DFT results

Crystal; Symmetry; Case; Method; Remark; Result; observed
ZrNb2Mn; Immm; -; GGA-PBEsol; -; bulk modulus K 173 GPa; -
Hg2GeTe4; I-4; -; GGA-PBEsol; without LO-TO splitting; highest phonon wavenumber at q = 0 (without LO–TO splitting) 226 cm⁻¹; -
K2ThSnSe2S2; P2/m; -; r2SCAN+D3(BJ)-ATM; doubtful: it includes the strain energy of another functional's geometry; energy relative to the composition-weighted average of K2ThSnSe4 and K2ThSnS4 in their P2/m forms 21.53 meV per atom; -
MnFeNiGa; F-43m; under 10 GPa; PBEsol+SOC; -; "mean density of states in a window of roughly ±0.2 eV centred on EF 0.615 states/eV per atom; maximum site-projected spin moment 2.694 Bohr magnetons; magnitude of the largest atomic orbital magnetic moment 0.021 Bohr magnetons"; -
HgNO2; P21/c; at 3 GPa; r2SCAN+D3(BJ); -; lowest optical-branch frequency at the BZ center (negative for an imaginary mode) 27.63 cm⁻¹; -
PtNO2F6; Cmmm; under 1 GPa; rVV10; -; volume per atom 12.5 Å3/atom; -
Sr4SnTe5; I4/mmm; -; MACE-MPA-0 (machine-learned potential); -; volume per atom 37.0 Å3/atom; -
CsCl-type MnPd; -; (001) in-plane biaxial strain of -2.4%; HSE06; not the ground state; "mean density of states in a window of roughly ±0.2 eV centred on EF 0.276 states/eV per atom; spin polarization near EF -3.74 %; maximum site-projected spin moment 4.469 Bohr magnetons; mean biaxial stress (tension positive) 0.427 GPa"; unstrained MnPd (CuAuI type, P4/mmm): ordered moment = 4.4 μB (for Mn, 298 K, neutron diffraction)
IrAgCu2; P2/m; -; r²SCAN; -; heat of formation 0.24 eV atom⁻¹; -
ScGaAlN3; I4mm; at 7.5 GPa; r²SCAN; -; "length of lattice vector a 3.023 Å; lattice parameter c 12.53 Å; calculated density 5.327 g/cm3; average nearest-neighbour interatomic distance 2.014 Å; minimum first-shell coordination distance d_min of Al 1.963 Å; d_max from Al to its first coordination shell 2.138 Å"; -
rock-salt vanadium nitride; -; -; GGA-PBEsol; -; volume per atom 8.5 Å3/atom; volume = 8.77 Å³/atom (diffraction)
CaNbOsGa; F-43m; -; PET-MAD-S 1.6+D3(BJ) (machine-learned potential); -; "longitudinal sound velocity vl (polycrystalline) 4.780 km/s; polycrystalline transverse sound velocity 2.202 km/s; Debye characteristic temperature from elastic data 289.9 K"; -
BiSAt; P2_1/m; ε = +4.5% along [100], all other strain components zero; PET-MAD-S 1.6+D3(BJ) (machine-learned potential); without LO-TO splitting; highest phonon wavenumber at q = 0 (without LO–TO splitting) 248 cm⁻¹; -
Ti4Fe; I4/m; -; r²SCAN; -; heat of formation -0.06 eV atom⁻¹; -
TiSiO4; Pnc2; -; SevenNet-0+D3(BJ) (machine-learned potential); -; volume per atom 9.0 Å3/atom; -
Fe2Ni4MgHgN2; I4/mmm; -; vdW-DF-C09; -; net spin moment 0.43 μB per atom; -
ordered InAs0.25Sb0.75; R3m; -; HSE06; -; calculated bandgap energy 0.00 eV; -
Ti2PdAl3; R-3m; -; HSE12s; -; "mean density of states in a window of roughly ±0.2 eV centred on EF 0.330 states/eV per atom; spin polarization near EF -19.34 %; maximum site-projected spin moment 1.158 Bohr magnetons"; -
Al4Sb3As; Pm-3m; -; OFR2; -; heat of formation -0.01 eV atom⁻¹; -
SnSi4Ge2C; Cm; -3% biaxial strain in the (001) plane; HISS; -; calculated bandgap energy 0.00 eV; -
Al4PAsSb2; R3m; -; GGA-PBEsol; without LO-TO splitting; highest phonon wavenumber at q = 0 (without LO–TO splitting) 415 cm⁻¹; -
Hf2Se3Te; P3m1; -; HSE06+D3(BJ); -; heat of formation -1.39 eV atom⁻¹; -
CdIn4Bi4S; R3m; -; PET-OMAD-S (machine-learned potential); -; "elastic stiffness c44 11.96 GPa; VRH Poisson's ratio 0.339; longitudinal sound velocity vl (polycrystalline) 2.826 km/s; polycrystalline transverse sound velocity 1.395 km/s; Debye characteristic temperature from elastic data 142.1 K"; -
Cu3In2FeS6; C2; -; mBEEF; not the ground state; "mean density of states in a window of roughly ±0.4 eV centred on EF 0.239 states/eV per atom; spin polarization near EF -34.32 %; maximum site-projected spin moment 3.603 Bohr magnetons"; -
AgBSe2; I-42d; -; PET-MAD-S 1.6 (machine-learned potential); -; heat of formation -0.14 eV atom⁻¹; -
Na2TlTaSe4; I-42m; -; GGA-PBEsol; -; "lowest optical-branch frequency at the BZ center (negative for an imaginary mode) 38.54 cm⁻¹; average electronic part of the relative permittivity 7.165; long-wavelength index of refraction (isotropic average) 2.677; birefringence (ne − no) 0.209"; -
InAl2P3; Pmn2_1; -; PET-OMAD-S (machine-learned potential); -; heat of formation -0.44 eV atom⁻¹; -
ordered Y2Si0.5Ge1.5O7; Pm; -; GGA-PBEsol; -; static dielectric constant κ 10.5; -
Cd2Al2Se5; P-3m1; -; HSE12s; -; calculated minimum vertical band gap 1.433 eV; -
SnC2N2S2; P-1; -; HISS; -; calculated minimum vertical band gap 3.567 eV; optical gap = 3.37 eV (powder, diffuse reflectance)
ordered Cs1.5Rb0.5AuP; Pm; -; SevenNet-l3i5 (machine-learned potential); -; volume per atom 36.1 Å3/atom; -
zinc oxide; -; (10-10) in-plane biaxial strain of -3%; r²SCAN; -; calculated minimum vertical band gap 1.232 eV; unstrained ZnO (adamantine, P63mc): band gap = 3.3 eV (300 K)